DFT results

| formula | space group | theory | result | measured |
|---|---|---|---|---|
| Cs3AuGe4 | Pmmn | r2SCAN+rVV10 | volume 35.5 Å^3/atom | volume = 35.69 Å³/atom (diffraction) |
| CoNbO4 | C2/m, no. 12 | PBE | ρ_calc 4.97 g/cm^3; energy relative to competing phases 45 meV atom⁻¹; cohesive energy 6.03 eV per atom | - |
| HfN2Sr | P4/nmm, no. 129 | r2SCAN | volume 16.7 Å^3/atom | - |
| Lu2Pt3Si | P-1, no. 2 | r2SCAN | computed Eg 0.00 eV | - |
| H2PtSr2 | I4/mmm, no. 139 | r2SCAN+rVV10 | magnetic moment 0.00 μB/atom | - |
| Ba2CrO6Ru | P63mc, no. 186 | r2SCAN | ρ_calc 6.54 g/cm^3; energy relative to competing phases -38 meV atom⁻¹; cohesive energy 5.51 eV per atom | - |
| CaCu4P2 | R-3m | HSEsol | ρ_calc 5.82 g/cm^3; energy relative to competing phases 27 meV atom⁻¹ | - |
| CoFeLu | P4122, no. 91 | r2SCAN | ρ_calc 10.51 g/cm^3; energy relative to competing phases -26 meV atom⁻¹; cohesive energy 4.77 eV per atom; total DOS at the Fermi energy 0.49 per eV per atom | - |